Q: What does HSE12 give for GeTe2 [I-42d]?
A: The theoretical lowest direct bandgap is 1.029 eV.

Task: estimate the r²SCAN+D3(BJ) result for a substitutional arsenic impurity at the silicon site (As_Si) in hexagonal Si1 Sn3 Zr5 [P63/mcm] (on 1 of 4 sublattice sites).
Answer: substitution energy E_sub -0.8 eV

Task: estimate the BLYP result for neutral antisite scandium on the thallium sublattice (Sc_Tl) (site 2 of 2) in rhombohedral I6 Rb1 Sc1 Tl2 [R3] (cell size N_atoms = 30).
Answer: theoretical maximum gap around the Fermi energy 1.889 eV and theoretical electronic gap between occupied and empty levels 0.000 eV

Q: What does r²SCAN+SOC give for monoclinic Si3 Ta1 Ti2 [P2/m]?
A: The mean atomic volume is 15 Å3/atom.

Task: estimate the SOGGA11 result for neutral antisite scandium on the platinum sublattice (Sc_Pt) in orthorhombic Pd2 Pt1 Sc5 [Fmmm] (cell size N_atoms = 32).
Answer: DOS within ~0.4 eV of E_F 1.111 states/eV per atom

Task: estimate the r²SCAN+rVV10 result for the (100) face of tetragonal Sb1 Si1 V1 [P4/nmm] (thickness t = 3.5 Å).
Answer: surface energy σ 1.5 J m⁻²

Q: What does PBEsol give for a substitutional tungsten impurity at the tantalum site (W_Ta) in tetragonal Li1 Na2 S4 Ta1 [P-42m] (on 1 of 4 sublattice sites)?
A: The substitution energy E_sub is 2.5 eV.

Q: What does PET-MAD-S 1.6 (machine-learned potential) give for RuPt2Al4 [R-3m]?
A: The isotropic shear modulus μ (Hill approximation) is 80.38 GPa, the Hill Young's modulus E_H is 205.6 GPa, the elastic stiffness constant C11 is 271.9 GPa, the elastic stiffness constant C12 is 102.8 GPa, the elastic stiffness constant C13 is 95.94 GPa and the elastic stiffness constant C33 is 260.7 GPa.

Q: What does HISS give for the (010) face of orthorhombic In1 Na5 O4 [Pmmn] (thickness t = 7.6 Å)?
A: The electron affinity (EA) is 1.6 eV.

Q: What does MACE-MPA-0 (machine-learned potential) give for a neutral Pt vacancy in PtNi4 [I4/m] (30-atom cell, Ni-rich)?
A: The E_f is 1.7 eV.

Q: What does HISS give for the (010) surface of Sc6Au5Ga [Cmmm] (21.4 Å film) (remark: doubtful)?
A: The DOS within ~0.2 eV of E_F is 0.415 states/eV per atom.

Q: What does r²SCAN give for a substitutional silver impurity at the mercury site (Ag_Hg) in tetragonal Cu2 Hg1 O4 [I41/a] (on 1 of 4 sublattice sites)?
A: The total spin magnetic moment of the cell is 1 μ_B and the maximum spin magnetic moment on a single atom is 0.346 μ_B.

Q: What does r²SCAN give for MgLa2PtO6 [P21/c]?
A: The harmonic mean of the directional hole effective masses is 2.046 m_0.

Task: estimate the HSE06 result for the (100) face of orthorhombic Ba1 F4 H2 O2 Te1 [Pmn21] (thickness t = 4.1 Å).
Answer: theoretical bandgap energy 6.5 eV
Experiment gives bulk Ba1 F4 H2 O2 Te1 (Pmn21) an optical gap of 5.9 eV.

Task: estimate the LDA result for the (100) surface of Ti2NbVO8 [Imm2] (9.8 Å film).
Answer: work function φ 5.0 eV

Task: estimate the N12 result for a substitutional aluminum impurity at the magnesium site (Al_Mg) in orthorhombic C1 Co2 Mg1 Rh1 [Pmmm] (on 1 of 6 sublattice sites).
Answer: DOS within ~0.4 eV of E_F 0.761 states/eV per atom, spin polarization around the Fermi energy -30.08 %, total spin magnetic moment of the cell 5.252 μ_B and maximum spin magnetic moment on a single atom 0.477 μ_B